Computed values

crystal & symmetry & system & functional & remark & result & experiment \\
\hline
hexagonal TaNi5 & P-62m, #189 & -4.5% uniaxial strain along [0001] & WC & doubtful: the average over energy may be far from the value at the Fermi level itself, and can even change the other way & density of states N(E) averaged over approximately E_F ± 0.2 eV 0.745 states/eV per atom & - \\
Ga4AlSb4As & Imm2 & - & HSE06 & doubtful: it includes the strain energy of another functional's geometry & heat of formation -0.28 eV per atom & - \\
tetragonal AlGa3P2N2 & I4/mmm, #139 & - & r2SCAN & doubtful: the cell and its end members may not have kept one structure & alloy formation enthalpy from the P4/mmm parent compounds Ga2PN and Al2PN -1.854 meV/atom & - \\
hexagonal W5MoN6 & P-6m2, #187 & - & MACE-MPA-0 (machine-learned potential) & - & heat of formation -0.29 eV per atom & - \\
rhombohedral Al2PSb & R3m, #160 & +2.4% biaxial strain in the (0001) plane & r2SCAN & - & average volume per atom 25.7 Å³ per atom & - \\
Al5PSb4 & R3m & - & r2SCAN & - & electron effective mass 0.18 m₀ & - \\
AlB4N5 & I-4m2 & at 7.5 GPa & PBEsol & - & lowest optical phonon frequency at Γ (imaginary shown as negative) 242.1 1/cm; κ_l,avg (300 K) 273.0 W m-1 K-1; lattice thermal conductivity perpendicular to the c axis at 300 K 336.5 W m-1 K-1; isotropic average of the lattice thermal conductivity tensor at 300 K in the absence of isotopic disorder 317.5 W m-1 K-1 & - \\
1T-HfS2 & P-3m1, #164 & - & rVV10 & - & average volume per atom 22.7 Å³ per atom & - \\
rhombohedral La6BiO12 & R-3, #148 & - & HISS & - & density of states N(E) averaged over approximately E_F ± 0.4 eV 0.646 states/eV per atom & - \\
orthorhombic V2NiSi2 & Immm, #71 & - & HISS & without LO-TO splitting & maximum zone-center phonon frequency (no LO-TO splitting) 569 1/cm & - \\
TiWB2 & Amm2 & - & r2SCAN & - & D_calc 10.28 g/cm³; ⟨d_NN⟩ 2.082 angstrom; length of lattice vector a 3.071 angstrom; lattice parameter b 3.171 angstrom; c-axis length 8.408 angstrom; mean distance between the tungsten site and the 7 closest atoms 2.352 angstrom & - \\
monoclinic MgZnPbSnS4 & P2/m, #10 & -1.2% uniaxial strain along [010] & BLYP+D3 & - & theoretical E_g 0.00 eV & - \\
tetragonal V2Ni3 & I4/mmm, #139 & - & PET-OMat-S (machine-learned potential) & - & lowest optical phonon frequency at Γ (imaginary shown as negative) 125.0 1/cm & - \\
Ga4PAs3 & Amm2 & - & SCAN & - & theoretical E_g 0.98 eV & Ga4PAs3 (alloy, F-43m): band gap 1.72 eV (film, photoluminescence) \\
rhombohedral KPt2Se3 & R-3m, #166 & - & PBEsol & without LO-TO splitting & maximum zone-center phonon frequency (no LO-TO splitting) 230 1/cm & - \\
tetragonal Ca5Se4Te & I4/m, #87 & - & r²SCAN+D3(BJ)-ATM & - & theoretical E_g 2.32 eV & - \\
rhombohedral TiNBr & R-3m, #166 & -1% uniaxial strain along [11-20] & vdW-DF-cx & - & total energy per atom referenced to zero strain 0.740 meV/atom; tension-positive uniaxial stress -1.423 GPa & - \\
Y2ScInO & P4/mmm & - & r2SCAN & - & lowest optical phonon frequency at Γ (imaginary shown as negative) 108.7 1/cm & - \\
tetragonal MgGa2SnAs4 & I-42m, #121 & - & PBEsol & - & elastic tensor component C33 89.98 GPa; elastic tensor component C44 37.41 GPa; Poisson's ratio (Hill) 0.288; v_L (polycrystal) 4.500 km s⁻¹; polycrystalline transverse sound velocity 2.455 km s⁻¹; Debye temperature (elastic) 278.8 K & - \\
trigonal RuCoPbO6 & P312, #149 & at 8 GPa & HSE06 & - & total magnetic moment per atom 0.33 μB/atom & - \\
orthorhombic PtNi3Ge2Si2 & Amm2, #38 & - & PBEsol & without LO-TO splitting & maximum zone-center phonon frequency (no LO-TO splitting) 359 1/cm & - \\
tetragonal CaLaYZn & I4/mmm, #139 & - & PBEsol & without LO-TO splitting & maximum zone-center phonon frequency (no LO-TO splitting) 175 1/cm & - \\
B1 InN & - & +6.75% shear strain between [110] and [001] & optB88-vdW & - & lowest optical phonon frequency at Γ (imaginary shown as negative) 252.9 1/cm & - \\
tetragonal MgY2ScN & P4/mmm, #123 & - & LDA & - & density of states N(E) averaged over approximately E_F ± 0.2 eV 0.744 states/eV per atom & - \\